{"compound": "full-Heusler MnPd2Sb", "system": "+1.6% uniaxial strain along [001]", "method": "MACE-MPA-0 (machine-learned potential)", "volume per atom [Å3/atom]": 17, "experiment": "unstrained MnPd2Sb (Fm-3m): volume 16.48 Å³/atom (diffraction)"}
{"compound": "AuPdSi2", "space_group": "Cmcm", "method": "optB88-vdW", "volume per atom [Å3/atom]": 17}